Simulation summary

We ran PBEsol+D3 on CdI2-type MgBr₂ and found that its elastic constant C33 is 33.57 GPa, its elastic constant C44 is 9.56 GPa and its VRH Poisson's ratio is 0.253.

We ran r²SCAN on BiO₂ (space group #141) and found that its volume per atom is 17.6 Å³/atom. As measured, BiO2 (P21/m) has a volume of 23.80 Å³/atom (298 K, diffraction).

When GaBNSb (space group #160) (pressurized to 12 GPa) is calculated with LAK, the N(E) within ~0.2 eV of EF is 0.095 states/eV per atom.

We ran PBE on CaSrTi₂O₆ (space group #99) (remark: doubtful) and found that its conduction-band effective mass is 0.66 m_0.

When wurtzite InAs (space group #186) is calculated with PBE, the lowest zone-center optical phonon frequency (negative if imaginary) is 37.93 cm⁻¹.

We ran PBEsol on Ba2FeNbO6 (space group P4/mmm) (remark: not the ground state) and found that its a-axis length is 3.991 angstrom, its c is 8.242 angstrom, its calculated density is 6.569 g/cm^3, its mean nearest-neighbour distance is 2.135 angstrom, its shortest bond length from Fe to its first coordination sphere is 1.996 angstrom and its maximum first-shell bond length around iron is 2.165 angstrom.

When Mn3S2Te (space group P3m1) is calculated with r²SCAN (remark: not the ground state), the N(E) within ~0.2 eV of EF is 0.162 states/eV per atom, the spin polarization near the Fermi level is -40.87 % and the largest on-site spin moment is 4.344 Bohr magnetons.

We ran LDA+SOC on Au₃Pd₅Sn₈ (space group #6) and found that its N(E) within ~0.4 eV of EF is 0.394 states/eV per atom.

We ran MACE-MPA-0 (machine-learned potential) on GeSi₇C₇Sn (space group #156) (uniaxially strained by +0.5% along [0001]) and found that its volume per atom is 12.2 Å³/atom.

We ran LDA on CaMgNH (space group #109) ((100) in-plane biaxial strain of +0.75%) and found that its volume per atom is 13.1 Å³/atom.

We ran PBE+D3(BJ) on BiSbSe₃ (space group #8) and found that its calculated density is 7.042 g/cm^3, its mean nearest-neighbour distance is 2.724 angstrom, its a-axis length is 14.65 angstrom, its lattice parameter b is 4.000 angstrom, its c is 9.159 angstrom and its conventional unit cell angle β is 93.93 degrees.

We ran LAK on ZnSiN₂ (space group #156) ((0001) in-plane biaxial strain of +0.75%) and found that its volume per atom is 10.9 Å³/atom.

We ran PBEsol on Ti₃ZrSi₄ (space group #47) ((010) in-plane biaxial strain of -0.8%) and found that its calculated E_gap is 0.00 eV.

We ran PBEsol on Ga₆AlAs₆Sb (space group #8) (+1.6% biaxial strain in (001), no Poisson relaxation) and found that its mean in-plane normal stress in the tension-positive convention is 2.364 GPa.

We ran PBEsol on L12 Pd3Fe (space group Pm-3m) (+2.4% biaxial strain in the (001) plane, other dimensions held) and found that its mean nearest-neighbour distance is 2.738 angstrom, its shortest bond length from Pd to its first coordination sphere is 2.738 angstrom and its maximum first-shell bond length around palladium is 2.770 angstrom.

When zinc-blende CuI is calculated with GFN1-xTB (tight binding), the relative energy vs. the wurtzite polymorph is -5.92 meV per atom.

When Si₅C₃ (space group #6) (pressurized to 3 GPa) is calculated with PBEsol, the volume per atom is 11.3 Å³/atom.

We ran PET-OMAD-S (machine-learned potential) on NbMoN₂ (space group #164) and found that its elastic constant C44 is 200.5 GPa, its VRH Poisson's ratio is 0.304, its isotropic aggregate VP is 7.604 km/s, its polycrystalline transverse sound velocity is 4.035 km/s and its Debye temperature from elastic constants is 619.2 K.

We ran PBE+D3(BJ) on SiCO₄ (space group #65) (pressurized to 3 GPa) and found that its maximum first-shell bond length around silicon is 1.671 angstrom and its ΔV/V is -3.946 %.

We ran PBEsol on CaGa₂H₂ (space group #164) and found that its ΔEf is -0.41 eV atom⁻¹.

When Ag₂FeF₅ (space group #141) is calculated with PBE+U, the a-axis length is 6.767 angstrom and the c is 13.30 angstrom.

When Rb₂KMnF₆ (space group #139) is calculated with PBE+U, the magnetic moment per atom is 0.40 Bohr magnetons per atom.

When a sheet of Bi2Sb2S3Te2Se is calculated with PBEsol, the conduction-band effective mass is 0.16 m_0.

When VTaO₄ (space group #65) (uniaxially strained by +1.2% along [001]) is calculated with PET-OMat-S (machine-learned potential), the strain-induced change in total energy is 1.717 meV per atom and the σ_uniaxial (tensile > 0) is 3.797 GPa.

When TaMoSe₄ (space group #187) ((0001) in-plane biaxial strain of -1.5%) is calculated with PBE+D3(BJ), the volume per atom is 20.0 Å³/atom.

We ran LDA on Mg₂AsI (space group #160) and found that its conduction-band effective mass is 0.13 m_0.

When Pb2ScTaO6 (space group Pmm2) is calculated with HSE06, the calculated smallest valence-to-conduction band gap at the same k-point is 3.744 eV.

When Na₃ZnYSe₄ (space group #215) is calculated with PET-OMat-S (machine-learned potential), the ΔEf is -0.98 eV atom⁻¹.

We ran rev-vdW-DF2 on TiSiC₂ (space group #25) and found that its calculated density is 3.685 g/cm^3, its mean nearest-neighbour distance is 1.788 angstrom, its a-axis length is 2.572 angstrom, its lattice parameter b is 2.962 angstrom, its c is 5.913 angstrom and its avg. NN distance at the Ti site (4 neighbors) is 2.362 angstrom.

We ran PBEsol on FeCoNi (space group #44) (uniaxially strained by +1% along [100]) and found that its magnetic moment per atom is 1.59 Bohr magnetons per atom. In the lab, unstrained Fe0.3333Co0.3333Ni0.3333 (alloy, Fm-3m) shows a saturation moment per atom of 1.7 μB (5 K, SQUID magnetometry).

When Hf2MoCN2 (space group Imm2) is calculated with PW91, the ΔEf is -1.26 eV atom⁻¹.

When AlBNAs (space group P-6m2) is calculated with rev-vdW-DF2, the ΔEf is -0.25 eV atom⁻¹.